PBE+D3(BJ) predicts that the (001) surface plane of cuprostibite (dicopper antimonide) (18.4 Å thick layer) has a workfunction of 4.32 eV.
DFT-PBEsol predicts that the (10-11) surface plane of mitrofanovite Pt3Te4 (R-3m) (3.4 Å thick layer) has a workfunction of 5.06 eV.
rVV10 predicts that the (10-10) surface plane of hafnium mononitride (HfN) (P63/mmc) (5.5 Å thick layer) has a workfunction of 4.15 eV. When HfN (Fm-3m) is measured, the work function is 3.7 eV.
DFT-PBEsol gives the (110) surface plane of YCu (Pm-3m) (14.5 Å thick layer) a workfunction of 3.28 eV.
DFT (r2SCAN) predicts that a (100)-oriented film of vanadium(IV) oxide (VO2) (around 11 angstroms thick, outermost oxygen swapped out for selenium) (remark: doubtful) has a workfunction of 5.19 eV.
rev-vdW-DF2 gives the (0001) surface plane of elemental silver (Ag) (R-3m) (4.9 Å thick layer) (remark: doubtful: the k-mesh, or the interpolation on it, may be too coarse) a workfunction of 4.69 eV. As measured, Ag (Fm-3m) has a work function of 4.7 eV (clean surface).
DFT (LDA) gives the (10-10) surface plane of Ta2NbN3 (P-62c) (9.1 Å thick layer) a workfunction of 4.64 eV.
DFT-PBEsol gives the (001) surface of SnC (Fm-3m) (4.7 Å film) a workfunction of 4.36 eV.
DFT-PBEsol predicts that the (001) surface plane of Ni2Cu3 (Immm) (19.0 Å thick layer) has a workfunction of 4.10 eV.
DFT (r2SCAN) gives the (10-10) surface plane of Fe2P-type Pt2Ge (17.7 Å thick layer) a workfunction of 5.10 eV.
DFT (r2SCAN) predicts that the (010) surface plane of WSiGe (Pmmn) (16.1 Å thick layer) has a workfunction of 4.60 eV.
rev-vdW-DF2 gives a freestanding sheet of graphite (carbon) (P63/mmc) (4-layer) a workfunction of 4.46 eV. Measurements on C (graphene, P63/mmc) find a work function of 4.39 eV (monolayer, threshold X-PEEM).
DFT-PBE gives the (100) surface plane of CoAuSi2 (Pmn21) (5.3 Å thick layer) a workfunction of 4.60 eV.
PBE+D3(BJ) predicts that the (010) surface plane of AgAl3 (C2/m) (8.9 Å thick layer) has a workfunction of 4.09 eV.
DFT-PBE predicts that the (110) surface plane of face-centered cubic gold (13.0 Å thick layer) has a workfunction of 4.94 eV. When the (110) surface of Au (Fm-3m) is measured, the work function is 5.16 eV (single crystal, (110) face, recommended from several methods).
DFT (r2SCAN) predicts that the (001) surface plane of ZrSi2-type hafnium digermanide (5.6 Å thick layer) has a workfunction of 4.30 eV.
DFT-PBEsol gives the (110) surface plane of rocksalt lead(II) selenide (Fm-3m) (11.0 Å thick layer) a workfunction of 4.49 eV.
DFT (r2SCAN) predicts that the (001) surface plane of SrAg2Hg (Cmcm) (15.1 Å thick layer) has a workfunction of 3.64 eV.
PW91 predicts that the (0001) surface plane of hexagonal niobium disilicide (6.6 Å thick layer) has a workfunction of 4.10 eV. As measured, NbSi2 (P6222) has a work function of 4.19 eV (298 K).
DFT-PBE gives the (001) surface plane of C54 titanium disilicide (Fddd) (6.4 Å thick layer) a workfunction of 3.78 eV. When TiSi2 (Fddd) is measured, the work function is 3.95 eV.
WC predicts that the (11-20) surface plane of ZrWC2 (P-6m2) (9.1 Å thick layer) has a workfunction of 3.02 eV.
DFT-PBEsol predicts that the (110) surface plane of Co2Ag (I4/mmm) (3.8 Å thick layer) has a workfunction of 4.82 eV.
DFT (LDA) predicts that a (001)-oriented film of hafnium monocarbide (HfC) (around 14 angstroms thick, outermost hafnium swapped out for niobium) has a workfunction of 4.08 eV.
DFT-PBEsol gives the (11-20) surface plane of theta-tantalum mononitride (P-6m2) (10.2 Å thick layer) a workfunction of 4.49 eV. Measurements on TaN (phase not stated) find a work function of 4.3 eV (film, approximate, gate metal).
DFT-PBE gives the (001) surface plane of epsilon-FeSi-type nickel monosilicide (8.9 Å thick layer) a workfunction of 4.71 eV. Experimentally, NiSi (Pnma) has a work function of 4.82 eV.
DFT-PBE gives a (110)-oriented film of dimagnesium plumbide (Mg2Pb) (ca. 10 Å thick) (remark: doubtful) a workfunction of 3.61 eV.
DFT (LDA) predicts that the (001) surface of Mn (Fm-3m) (14.0 Å film) (remark: doubtful) has a workfunction of 4.97 eV. Measurements on Mn (I-43m) find a work function of 3.9 eV (polycrystal, preferred literature value).
DFT (r2SCAN) predicts that a freestanding sheet of HfSeTe (P3m1) (2-layer) has a workfunction of 4.79 eV.
DFT-PBEsol gives the (100) surface of WMoSi4 (C2/m) (11.7 Å film) a workfunction of 4.49 eV.
DFT-PBEsol gives the (100) surface plane of RbHg2 (Imma) (5.3 Å thick layer) a workfunction of 2.70 eV.
DFT-PBEsol predicts that a (001)-oriented film of YNi (around 11 angstroms thick, outermost nickel swapped out for chromium) has a workfunction of 3.29 eV.
DFT (LDA) gives the (010) surface plane of CoPtAl2 (Pmc21) (15.5 Å thick layer) a workfunction of 5.08 eV.